DFT results

Crystal  Symmetry  Case  experiment  Theory  Remark  Result
CoPtAl  F-43m  -  -  SevenNet-0 (machine-learned potential)  -  K0 131 GPa
zinc-blende CdS  F-43m  -  formation enthalpy = -148 kJ/mol (give or take 0.022, at 298 K, by oxide melt solution calorimetry)  r²SCAN+rVV10  doubtful: it includes the strain energy of another functional's geometry  formation energy per atom -0.81 eV atom⁻¹
rock-salt NaBr  Fm-3m  -1.2% biaxial strain in the (001) plane  NaBr (Fm-3m): highest zone-centre phonon = 135 cm⁻¹ (film, far-infrared transmission)  PET-OMat-S+D3(BJ) (machine-learned potential)  without LO-TO splitting  ω_max(Γ) 162 cm⁻¹
TiMoCo6  P-6m2  +2.4% biaxial strain in the (0001) plane, other dimensions held  -  MACE-MPA-0 (machine-learned potential)  -  total energy per atom referenced to zero strain 19.21 meV atom⁻¹; average in-plane stress (tensile positive) 10.52 GPa
CaCd2As2  P-3m1  -  volume = 23.99 Å³/atom (diffraction)  PBE+D3  -  volume per atom 23.8 A^3/atom
ordered AgCl0.5Br0.5  R-3m  -  -  SevenNet-0 (machine-learned potential)  -  C44 4.27 GPa; ν (Hill average) 0.447; vL (polycrystal) 2.873 km/s; isotropic aggregate VS 0.890 km/s; θD^el 105.0 K
ordered InGa0.5Al0.5O3  P-6m2  -  -  SevenNet-0 (machine-learned potential)  -  volume per atom 11.6 A^3/atom
θ-Al2O3  C2/m  +3% equibiaxial strain in (001), other strain components zero  -  PET-OMAD-S+D3(BJ) (machine-learned potential)  -  total energy per atom referenced to zero strain 22.00 meV atom⁻¹; average in-plane stress (tensile positive) 12.03 GPa
Ga5ScN6  R3  -  -  HSE06 hybrid DFT  -  computed Eg 3.43 eV
Li2AgPd  Fm-3m  -  -  r2SCAN meta-GGA  -  volume per atom 14.1 A^3/atom
WMo2  Fmmm  +4.5% uniaxial strain along [001], other dimensions held  -  DFT (PBE)  -  near-Fermi-level density of states (DOS, window half-width ≈ 0.2 eV) 0.586 states/eV per atom; avg. Fermi velocity vF 7.156 10⁵ m/s
CaZnO2  R-3m  -  -  HSE06 hybrid DFT  -  computed min. direct gap 3.930 eV